DFT results

Compound; Symmetry; Functional; Remark; Result; observed
Ca2BiTaO6; Cmc21; r²SCAN; -; energy separation between the two highest valence bands 0.49 eV; -
Co2Li3Ni2O8; #2; r2SCAN+U; -; net magnetization 0.1 μB per atom; -
CrF6Tl3; #14; r2SCAN+U shifted to the HSE06 gap; -; "n_∞ 1.81; ε_∞ 3.28; index of refraction at 589 nm 1.85; long-wavelength birefringence 0.042; Δn(589 nm) 0.049; Abbe number V_d 31"; -
BiPO4; P21/m; r²SCAN; -; K_0 62 GPa; BiPO4 (monazite-type monoclinic (phase II), P21/c): bulk modulus 101 GPa (300 K, high-pressure powder XRD)
NpS6Sc3; #11; r²SCAN; -; "density of states effective mass for electrons 0.98 m₀; effective density of states at the conduction band edge at room temperature 2.4e+19 cm⁻³; splitting between the lowest CB and the next like-spin CB 0.23 eV; energy distance to the bottom of the conduction band of opposite spin 0.12 eV; hole mass 1.6 m₀; hole density-of-states effective mass 1.5 m₀"; -
BBrEu2N2; #166; r2SCAN shifted to the HSE06 gap; -; "n_∞ 2.16; ε_∞ 4.66; index of refraction at 589 nm 2.40; long-wavelength birefringence 0.072; Δn(589 nm) 0.178; direct absorption edge (α = 1 μm⁻¹) 1.84 eV"; -
HfMoV; #74; r²SCAN; -; "occupation n_5d per Hf atom 3.0; centroid of the occupied Hf 5d PDOS (E_F = 0) -1.36 eV; occupation n_3d per V atom 3.9; centroid of the occupied V 3d PDOS (E_F = 0) -1.20 eV; occupation n_4d per Mo atom 5.4; centroid of the occupied Mo 4d PDOS (E_F = 0) -1.95 eV"; -
Co4TiY; #216; r²SCAN; -; K_0 137 GPa; -
AlGaY; #12; r²SCAN; metallic, and in good metals electrons carry most of the heat; "Pugh ratio (K/G) 1.40; speed of longitudinal sound waves 5.63 km s⁻¹; transverse sound velocity 3.41 km s⁻¹; average sound speed v_avg 3.76 km s⁻¹; θ_D 409 K; minimum lattice thermal conductivity 0.92 W/m-K"; -
CsLi2Cl3; Pbcn; r2SCAN+rVV10; -; effective mass of electrons 0.43 m₀; -
C2CaN2S2; #15; r²SCAN; -; elastic stiffness C46 -9.9 GPa; -
Ba3Cr2NbO9; P-3m1; r2SCAN+U; metallic, and in good metals electrons carry most of the heat; "Pugh ratio (K/G) 1.60; speed of longitudinal sound waves 6.93 km s⁻¹; transverse sound velocity 4.05 km s⁻¹; average sound speed v_avg 4.49 km s⁻¹; θ_D 572 K; minimum lattice thermal conductivity 1.5 W/m-K"; -